When As2Te3 (C2/m) is measured, the volume is 28.45 Å³/atom (diffraction). We ran PBE+D4 on monoclinic As₂Te₃ (C2/m) and found that its volume is 27.9 Å³/atom.